First-principles data

Experiment gives CaS (Fm-3m) a volume of 23.03 Å³/atom (diffraction). We ran MACE-MPA-0 (machine-learned potential) on CaS (P6_3/mmc) and found that its atomic volume is 23.7 Å3/atom.
We ran PBEsol on Ta5VC6 (P-3m1) and found that its elastic tensor component C33 is 580.8 GPa, its elastic tensor component C44 is 268.2 GPa, its ν (Hill average) is 0.224, its vL (polycrystal) is 6.917 km s⁻¹, its aggregate shear-wave velocity VS is 4.127 km s⁻¹ and its θD from elastic constants is 619.0 K.
When NaRhF6 (R-3) is calculated with LDA, the density of states within about 0.2 eV of the Fermi energy is 0.864 states/eV per atom, the spin polarization near the Fermi level is -99.91 % and the maximum site-projected spin moment is 1.175 Bohr magnetons.
When Ba2Zn2SiPb (P-6m2) is calculated with r2SCAN, the unit-cell edge length a is 4.574 Å, the unit-cell edge length c is 9.949 Å, the density is 5.903 g/cc, the avg. NN distance rNN is 2.941 Å, the minimum distance from Si to its nearest neighbors is 2.641 Å and the largest Si–ligand distance in the first coordination shell is 2.641 Å.
We ran r2SCAN on K2CdGeSe4 (I-42m) (remark: without LO-TO splitting) and found that its ω_max(Γ) is 273 1/cm.
We ran HISS on Co2FeGa (P4/mmm) and found that its density of states within about 0.4 eV of the Fermi energy is 0.297 states/eV per atom, its spin polarization near the Fermi level is -29.93 % and its maximum site-projected spin moment is 3.276 Bohr magnetons.
We ran HSE06 on TaW4 (R-3m) (ε_biax = +2% in the (11-20) plane, all other strains zero) and found that its lowest q = 0 optical phonon frequency ν_opt (minus sign if imaginary) is 158.0 1/cm.
When CoSF (P3m1) is calculated with optB86b-vdW, the formation energy from the elements is -1.18 eV atom⁻¹.
We ran PET-OMAD-S (machine-learned potential) on SrPd2Sb (R-3m) and found that its formation energy from the elements is -0.77 eV atom⁻¹.
When Sn2SiGe2 (R3m) (at 6 GPa) is calculated with PBEsol, the atomic volume is 24.4 Å3/atom.
We ran r2SCAN+SOC on TaRu3Zn2 (P4/mmm) and found that its density of states within about 0.4 eV of the Fermi energy is 0.704 states/eV per atom.
When Hg2SeTe (P3m1) (+1.5% uniaxial strain along [1-100]) is calculated with Stillinger-Weber (force field), the strain energy per atom is 0.973 meV per atom and the applied uniaxial stress (σ > 0 for tension) is 0.682 GPa.
We ran r2SCAN on Cu2In2S3Te (C2) and found that its atomic volume is 23.2 Å3/atom.
We ran WC on In2S (P-3m1) and found that its calculated band gap Eg is 0.00 eV.
We ran MACE-MPA-0 (machine-learned potential) on CoGe2 (Fm-3m) and found that its atomic volume is 15.1 Å3/atom.
When BeZn5Se6 (P3m1) is calculated with r2SCAN, the static dielectric constant κ is 9.0.
We ran SevenNet-0 (machine-learned potential) on MgZnSn2P3Sb (P1) and found that its isotropic shear modulus μ (Hill approximation) is 17.59 GPa, its Hill Young's modulus EH is 47.46 GPa, its highest Γ-point phonon frequency of the simulation cell is 328.7 1/cm, its E_mix (ref. Zn2Sn2P3Sb and Mg2Sn2P3Sb, both C2) is 2.595 meV per atom, its ν (Hill average) is 0.349 and its vL (polycrystal) is 4.215 km s⁻¹.
As measured, unstrained TiSe (P63/mmc) has a volume of 17.06 Å³/atom (diffraction). When TiSe (P6_3/mmc) (uniaxial [0001] strain of -0.5%) is calculated with PBEsol, the atomic volume is 16.5 Å3/atom.
We ran PBEsol+D3(BJ) on GaAlP2 (P-4m2) and found that its atomic volume is 20.1 Å3/atom.
When Ca2AlNbO6 (I4/m) is calculated with LDA, the directional harmonic mean hole mass ⟨1/mh*⟩⁻¹ is 1.890 m_e.
We ran vdW-DF-cx on Sr2AsBr (R-3m) and found that its atomic volume is 32.2 Å3/atom.
Experiment gives SiC (3C, F-43m) a smallest direct gap of 6.0 eV (298 K). When 8H-SiC is calculated with HSE06, the calculated minimum vertical band gap is 3.882 eV.
When AgCu5Sn2 (Amm2) is calculated with HSE06 (remark: doubtful: it includes the strain energy of another functional's geometry), the formation energy from the elements is 0.00 eV atom⁻¹.
When Ta2NbCN2 (Ama2) is calculated with HSE06, the calculated band gap Eg is 0.00 eV.
We ran LDA on Zr2Ag3 (P4/nmm) (biaxially strained by -2% in the (100) plane) and found that its density of states within about 0.2 eV of the Fermi energy is 0.603 states/eV per atom.
When Ti2VMoN4 (P-6m2) is calculated with PET-OMAD-S (machine-learned potential), the K0 is 295 GPa.
We ran PET-OMat-S (machine-learned potential) on Ti5VNiPd (Pmm2) (biaxially strained by +4.5% in the (100) plane) and found that its atomic volume is 16.0 Å3/atom.
When fluorite-type PtGa2 (Fm-3m) (uniaxial [001] strain of +2%) is calculated with MS-B86bl, the bulk resistivity × MFP, basal plane is 8.391 10⁻¹⁶ Ω m² and the product of resistivity and electron mean free path along the c direction is 7.567 10⁻¹⁶ Ω m².
We ran rev-vdW-DF2 on TiTaB2 (Amm2) and found that its atomic volume is 10.8 Å3/atom.
We ran PBEsol on Cs2SCl4Br2 (I4/mmm) and found that its formation energy from the elements is -1.11 eV atom⁻¹.
We ran PBEsol on Ca3PtAl3Sn2 (P-62m) and found that its electrical resistivity at 300 K is 25.0 micro-ohm cm.
We ran r2SCAN on LaCuZnAl2 (I-4m2) (in the LaAuZnAl2 lattice) and found that its density of states within about 0.2 eV of the Fermi energy is 0.411 states/eV per atom, its directionally averaged bare plasma frequency is 5.255 eV, its in-plane Drude plasma frequency is 5.074 eV, its free-carrier plasma energy in the c direction is 5.597 eV, its direction-averaged ρλ is 13.72 10⁻¹⁶ Ω m² and its bulk resistivity × MFP, basal plane is 14.72 10⁻¹⁶ Ω m².